Computed values

| Formula | Space group | Theory | Result | expt. |
|---|---|---|---|---|
| Rh1 Si1 | P21/c | DFT (PBE) | net magnetic moment μ 0.00 μ_B/atom | - |
| Cr3 Cs1 O8 | P-3m1 | hybrid DFT (HSE06) | calculated band gap Eg 3.14 eV | - |
| Al2 Co2 Ni1 | I4/mmm | DFT (r2SCAN) | largest site-resolved magnetic moment 1.68 Bohr magnetons; μ0M 0.63 T; absolute spin polarisation at the Fermi level 56 %; magnetic energy difference ΔE = E_other − EFM (lowest-energy other order) 22 meV per magnetic atom | - |
| As1 Ge1 S1 | P-3m1 | r²SCAN+D4 | calculated direct band gap 0.56 eV | - |
| B2 Cu1 Li1 Ni2 | P62 | DFT (r2SCAN) | formation enthalpy -0.22 eV/atom | - |
| Br5 Cs1 Ra2 | I4/mcm | hybrid DFT (HSE06) | calculated direct band gap 5.43 eV | - |
| wurtz-kesterite Li2ZnSnSe4 | - | DFT (r2SCAN) | average volume per atom 24.9 Å³ per atom | volume 24.45 Å³/atom (296 K, diffraction) |
| As2 Cs1 H2 O8 Sc1 | P21/c | r²SCAN+rVV10 | net magnetic moment μ 0.00 μ_B/atom | - |
| OsSBr9 | R3 | DFT (r2SCAN) | magnetization μ_0M (r2SCAN) 0.00 T | - |
| Mn3S3·2H2O | C2 | r²SCAN+rVV10 | largest site-resolved magnetic moment 4.29 Bohr magnetons; μ0M 0.00 T; magnetic energy difference ΔE = E_other − EFM (lowest-energy other order) -107 meV per magnetic atom | - |
| LaAsO3 | P21/m | DFT (r2SCAN) | average volume per atom 14.2 Å³ per atom | - |
| Gd1 H1 Se1 | P-6m2 | DFT (PBE) | average volume per atom 17.3 Å³ per atom | - |
| tetragonal LaOF | P4/nmm | hybrid DFT (HSE06) | calculated band gap Eg 6.31 eV | - |
| Sr2Sb2O2Se3 | C2/m | DFT (r2SCAN) | ρ_calc 5.29 g/cm3; energy relative to competing phases 6 meV per atom; crystal binding energy relative to isolated atoms 4.11 eV/atom | - |
| Fe1 Mg2 O3 | C2/m | PBE0 | Eg (PBE0) 2.81 eV | - |
| Eu1 O3 Ti1 | I4/mcm | DFT (PBE) | bulk modulus K 176 GPa | bulk modulus 190.3 GPa (powder, 295 K, synchrotron diffraction in a diamond anvil cell) |